Computed values

Compound	Space group	Case	Method	Volume [A^3/atom]	experiment
ordered In1.5Al0.5BP3	#8	external pressure of 2.5 GPa	MACE-MPA-0 (machine-learned potential)	19.4	-
A15 Ta3Sb	-	-	DFT (PBEsol)	18.0	volume 18.24 Å³/atom (diffraction)
CoRu	#10	-	DFT (PBEsol)	11.8	-
ordered SnS1.25Se0.75	#8	uniaxial [010] strain of -3.6%	DFT (PBEsol)	23.8	-